RbAlF4 (P4/mmm)
functional: DFT-HSE06
calculated smallest direct gap: 9.715 eV

InSbS<sub>3</sub> (Cmc2<sub>1</sub>)
functional: HSE06+D3(BJ)
calculated smallest direct gap: 1.767 eV
hole mass (harmonic mean over directions): 0.490 m_e

NbLu<sub>2</sub>LiO<sub>6</sub> (R3), constrained to the LiSc<sub>2</sub>NbO<sub>6</sub> lattice
functional: DD-r2SCANH
calculated smallest direct gap: 6.528 eV

Mg<sub>3</sub>SrS<sub>4</sub> (P4/mmm)
functional: DFT-r2SCAN
calculated smallest direct gap: 2.994 eV

Na2SnTeO6 (R-3)
functional: DFT-HSE06
calculated smallest direct gap: 2.852 eV

ordered Cs<sub>0.5</sub>Rb<sub>2.5</sub>AuBr<sub>2</sub> (C2/m), (001) biaxial strain, ε = -1%
functional: DSH+SOC
calculated smallest direct gap: 4.764 eV

Ba<sub>4</sub>PoTe<sub>3</sub> (Pm-3m), (001) biaxial strain, ε = +1.6%
functional: DFT-HSE06
calculated smallest direct gap: 2.277 eV

ordered Ga<sub>0.8</sub>Al<sub>0.2</sub>P<sub>0.8</sub>Sb<sub>0.2</sub> (Imm2), (001) biaxial strain, ε = -1%
functional: B1WC
calculated smallest direct gap: 1.516 eV

InScYN<sub>3</sub> (I4mm)
functional: DFT (LDA)
calculated smallest direct gap: 0.502 eV

TlLi<sub>2</sub>SbO<sub>4</sub> (I-42m), constrained to the Li<sub>2</sub>TlAsO<sub>4</sub> lattice
functional: HISS+SOC
calculated smallest direct gap: 3.493 eV

Zn<sub>5</sub>BeS<sub>3</sub>Te<sub>3</sub> (P3m1)
functional: sX-LDA
calculated smallest direct gap: 0.978 eV

Zn2BiSbO6 (R-3)
functional: DFT-HSE06
calculated smallest direct gap: 3.740 eV

Al<sub>4</sub>BSb<sub>5</sub> (Imm2)
functional: DFT-PBEsol
calculated smallest direct gap: 0.389 eV

CsRbK2Au2Sb2 (Pm), -1.5% biaxial strain in the (001) plane, other dimensions held
functional: DFT-r2SCAN
calculated smallest direct gap: 1.317 eV

WBa<sub>2</sub>O<sub>5</sub> (Pnma), +3.6% [100] uniaxial strain
functional: RS-DDH
calculated smallest direct gap: 5.066 eV
observed: unstrained WBa2O5 (Pnma): band gap 3.9 eV (powder, UV-vis diffuse reflectance)

AgCs<sub>2</sub>As (Cmcm), (001) biaxial strain, ε = +1.5%
functional: DFT-HSE06
calculated smallest direct gap: 1.721 eV